Calculated properties

* monoclinic ordered Mo0.5W0.5S2 (C2/m, no. 12), two-dimensional (2D) nanosheet, 2 layers: AM05 calculated smallest direct gap 1.704 eV [experiment: bulk Mo0.5W0.5S2 (alloy, 2H, P63/mmc): smallest direct gap 1.94 eV (80 K, reflectance spectroscopy)]
* α-NaCoO2(11-20), 5.9 Å film: DFT (PBE) E_vac − E_CBM 3.4 eV
* orthorhombic ordered Hf0.5Ti0.5Si2(110) (F222, no. 22), 8.5 Å film: DFT (PBE) average nearest-neighbor distance 2.544 Å, extent of the slab's atomic coordinates along the surface normal 7.729 Å, min. internuclear distance 2.463 Å
* tetragonal CuO (P4_2/mmc, no. 131), nitrogen-on-oxygen substitution (N_O), 6.25% N: DFT-LDA DOS within ~0.4 eV of E_F 0.534 states/eV per atom
* triclinic ordered Al0.25In0.75Se (P1, no. 1): DFT (PBEsol) (remark: doubtful: it includes the strain energy of another functional's geometry) mixing enthalpy with respect to C2/m InSe and C2/m AlSe -1.512 meV/atom
* trigonal ZrTiS3Se (P3m1, no. 156), phosphorus-on-selenium substitution (P_Se), 1 in 4: r2SCAN+D3(BJ) a-axis lattice constant 3.577 Å, c-axis lattice parameter 11.50 Å, mean dopant-site bond length (CN = 3) 2.460 Å, ΔV_atom/V_atom -1.870 %
* Ba2TiSnO6 (Fm-3m): PBE+U volume per atom 14 Å³ per atom
* monoclinic TiGeSi(010) (C2/c, no. 15), 8.4 Å film: DFT (PBE) DOS within ~0.2 eV of E_F 0.574 states/eV per atom
* trigonal PbHgSSe (P3m1, no. 156): DFT-LDA volume per atom 31 Å³ per atom
* Sc3In2N5 (C2/m), neutral N interstitial, 30-atom cell: HSE06 hybrid DFT calculated electronic gap between occupied and empty levels 1.208 eV, total spin moment per cell 1 Bohr magnetons, maximum local spin moment 0.276 Bohr magnetons
* orthorhombic ordered Zr0.25Ti0.75O2 (Cmmm, no. 65): revPBE calculated bandgap 2.0 eV
* orthorhombic NbWMo(010) (Fmm2, no. 42), 4.5 Å film: DFT (PBE) DOS within ~0.2 eV of E_F 1.025 states/eV per atom
* Ta2SSe3 (P3m1), I substituting for Se (site 3 of 3), 1 in 12: DFT-LDA (remark: doubtful: it includes the strain energy of another functional's geometry) substitution energy E_sub -0.2 eV
* α-NaAlO2(11-20), 5.7 Å film: optB86b-vdW (remark: doubtful: it includes the strain energy of another functional's geometry) surface formation energy 1.5 J/m2
* trigonal Hf2TiNb3N6 (P3m1, no. 156), oxygen-on-nitrogen substitution (O_N) (site 6 of 6), 16.7% O: DFT (PBE) a-axis lattice constant 3.019 Å, c-axis lattice parameter 16.69 Å, mean dopant-site bond length (CN = 6) 2.318 Å, ΔV_atom/V_atom 0.775 %
* trigonal In2NP(11-20) (P3m1, no. 156), 3.8 Å film: DFT (PBEsol) E_vac − E_CBM 3.8 eV
* α-Ta2C (P-3m1), F substituting for C, 1 in 9: LDA (VWN) DOS within ~0.4 eV of E_F 0.389 states/eV per atom
* K5Cl4Br (R-3m), (11-20) surface, 9.1 Å film: DFT (PBE) surface formation energy 0.2 J/m2
* trigonal ordered InAs0.5P0.5 (P3m1, no. 156): DFT (PBE) a-axis lattice constant 4.284 Å, c-axis lattice parameter 7.044 Å, volumetric mass density 4.975 g/cc, average nearest-neighbor distance 2.610 Å, average distance between As and its 4 nearest neighbours 2.657 Å
* 2H-VS2 (P63/mmc), sheet, 2 layers: PBE+D3(BJ) average nearest-neighbor distance 2.349 Å, thickness excluding van der Waals radii 8.859 Å, average interlayer distance d 5.864 Å
* hexagonal TiMoTe4 (P-6m2, no. 187), neutral tellurium-on-molybdenum antisite defect (Te_Mo), 24-atom cell, from the pure elements: DFT (PBE) (remark: doubtful: it includes the strain energy of another functional's geometry) formation energy E_f 3.2 eV
* tetragonal TiWRuCu(110) (P4mm, no. 99), 8.8 Å film: AM05 DOS within ~0.2 eV of E_F 0.859 states/eV per atom
* orthorhombic AuGa(100) (Pnma, no. 62), 15.5 Å film: DFT (PBE) surface formation energy 0.8 J/m2
* monoclinic ordered PbSe0.6Te0.4 (C2/m, no. 12): DFT (PBEsol) a-axis lattice constant 14.63 Å, b 4.413 Å, c-axis lattice parameter 10.79 Å, volumetric mass density 8.369 g/cc, average nearest-neighbor distance 3.081 Å, ∠(a, c) of the conventional cell 119.5 deg